DFT results

Q: What does HSE give for Ca3Ti2O7 (space group I4/mmm)?
A: The calculated minimum direct band gap is 3.85 eV and the calculated band gap with SOC is 3.40 eV.
Experimentally, Ca3Ti2O7 (Cmc21) has a band gap of 3.94 eV (single crystal, 300 K, optical absorption).

Q: What does HSE give for Sr₂ZnMoN₄ (space group Pmmn)?
A: The calculated minimum direct band gap is 2.45 eV and the calculated band gap with SOC is 2.42 eV.

Task: estimate the HSE result for Na₄Ni(P₂O₇)F₂ (space group Imma).
Answer: calculated minimum direct band gap 6.08 eV

Task: estimate the HSE result for AcCrO4F (space group C2/m).
Answer: calculated minimum direct band gap 4.24 eV, calculated band gap with SOC 4.08 eV and calculated smallest same-k valence-to-conduction gap with SOC 4.24 eV

Q: What does HSE give for NaAgNpCl6 (space group P-31c)?
A: The calculated minimum direct band gap is 3.12 eV.

Q: What does HSE give for KBe₂F₅ (space group C2)?
A: The calculated minimum direct band gap is 9.74 eV and the calculated band gap with SOC is 9.73 eV.

Task: estimate the HSE result for TmHIBr (space group R3m) (remark: 4f levels left out).
Answer: calculated minimum direct band gap 4.30 eV, calculated band gap with SOC 3.84 eV and calculated smallest same-k valence-to-conduction gap with SOC 4.02 eV

Task: estimate the HSE result for KMgAlSb₂ (space group C2/m).
Answer: calculated minimum direct band gap 1.40 eV, calculated band gap with SOC 1.15 eV and calculated smallest same-k valence-to-conduction gap with SOC 1.23 eV